DFT results

Os2Ir in C2/m by r2SCAN -> mean atomic volume 14.1 Å³ per atom
Cl in Cmce by HSE06+D3 -> mean atomic volume 31.5 Å³ per atom [experiment: volume 27.89 Å³/atom (55 K, diffraction)]
Ti2SSeTe2 in R3m by rVV10 -> mean atomic volume 24.7 Å³ per atom
Ga4NP3 in P3m1 by PBEsol -> mean atomic volume 17.8 Å³ per atom
MoTi3NiSi7 in Pmm2 by PET-OMat-S (machine-learned potential) -> mean atomic volume 15.3 Å³ per atom
Cd7BeS6Se2 in P3m1, (11-20) biaxial strain, ε = +2% by MACE-MPA-0 (machine-learned potential) -> mean atomic volume 26.1 Å³ per atom
ZnSnBi2 in Pmmn, +2% strain applied along the [001] axis by MACE-MPA-0 (machine-learned potential) -> mean atomic volume 28.3 Å³ per atom
MoNbAs3 in C2/m, -2.4% biaxial strain in the (100) plane by r2SCAN -> mean atomic volume 17.8 Å³ per atom
Mg2TaN3 in C2/c by MACE-MPA-0 (machine-learned potential) -> mean atomic volume 12.4 Å³ per atom
La3Co2O7 in I4/mmm by MACE-MPA-0 (machine-learned potential) -> mean atomic volume 12.9 Å³ per atom
Sr2IrGe in R3m by PBEsol -> mean atomic volume 32.1 Å³ per atom
MoPdNi2Ge2 in P4mm by PBEsol -> mean atomic volume 13.4 Å³ per atom
AlGa2N3 in P-3m1 by r2SCAN+rVV10 -> mean atomic volume 15.3 Å³ per atom
ZnTiBr6 in Fm-3m by PBEsol -> mean atomic volume 32.5 Å³ per atom
Ba4Zr3O10 in I4/mmm by r2SCAN -> mean atomic volume 15.7 Å³ per atom
Cr5B3 in I4/mcm by r2SCAN -> mean atomic volume 9.0 Å³ per atom [experiment: volume 9.18 Å³/atom (diffraction)]
gamma-Nb4N3 in I4/mmm, -0.75% uniaxial strain along [110] by PBEsol -> mean atomic volume 11.6 Å³ per atom
FeMn6Pd in Pmm2 by PBEsol -> mean atomic volume 10.8 Å³ per atom
La2AgPb in Fm-3m by HSE06 -> mean atomic volume 30.3 Å³ per atom
NbSnPtS6 in R3 by BEEF-vdW -> mean atomic volume 23.8 Å³ per atom
Li3ScAs2 in P-3m1 by r2SCAN -> mean atomic volume 16.0 Å³ per atom
UCo2Ge2 in I4/mmm, (001) biaxial strain, ε = +1.6% by PBEsol -> mean atomic volume 15.3 Å³ per atom [experiment: unstrained UCo2Ge2 (I4/mmm): volume 15.81 Å³/atom (diffraction)]
W3Ru2Ni in P4/mmm by MS-B86bl -> mean atomic volume 14.2 Å³ per atom
YCu2Sn2 in P4/nmm, (001) biaxial strain, ε = +2% by MACE-MPA-0 (machine-learned potential) -> mean atomic volume 21.0 Å³ per atom